Calculated properties

cubic SrZrO3 (Pm-3m), at 4.5 GPa; rVV10; volume 14.2 Å³/atom [experiment: SrZrO3 (Pnma) at ambient pressure: volume 13.79 Å³/atom (diffraction)]
SiSn (R-3m, rhombohedral); LDA; volume 25.6 Å³/atom
Au3Cu2Ag3 (P-4m2, tetragonal), (001) in-plane biaxial strain of +3%; PBE; volume 16.7 Å³/atom
Bi2RuAlO6 (C2/m, monoclinic), P = 3 GPa; PBEsol; volume 11.4 Å³/atom
HInO2 (Pmn21, orthorhombic); PET-MAD-S 1.6 (machine-learned potential); volume 10.0 Å³/atom [experiment: volume 9.80 Å³/atom (diffraction)]
BaSnS2 (P21/c, monoclinic), +1% axial strain in the [010] direction; PBEsol; volume 28.3 Å³/atom [experiment: unstrained BaSnS2 (P21/c): volume 28.57 Å³/atom (diffraction)]
SiGe5N8 (Pm, monoclinic), (010) in-plane biaxial strain of -3%; PET-OMAD-S+D3(BJ) (machine-learned potential); volume 11.3 Å³/atom
MgCdSSe (P3m1, trigonal), +2.4% axial strain in the [11-20] direction; PBEsol; volume 25.5 Å³/atom
InGaAlP3 (P3m1, trigonal), (11-20) in-plane biaxial strain of +1.5%; PET-OMAD-S (machine-learned potential); volume 22.4 Å³/atom
Ni2GeSi (Pmc21), -1.5% uniaxial strain along [010]; PBE; volume 13.0 Å³/atom
Si3GeSn2 (Imm2, orthorhombic), (001) in-plane biaxial strain of -2%; LDA; volume 23.3 Å³/atom
SnSiGe2 (P3m1), +1% biaxial strain in the (0001) plane; PBE; volume 26.3 Å³/atom
LiFe6SnGe3 (R3m, rhombohedral); PBEsol; volume 13.0 Å³/atom
MgZnO2 (Pmn21); PBE; volume 12.3 Å³/atom
Sn6C5Ge (P3m1, trigonal); rVV10; volume 18.7 Å³/atom
Ga3As2Sb (Cm, monoclinic); SevenNet-0 (machine-learned potential); volume 25.6 Å³/atom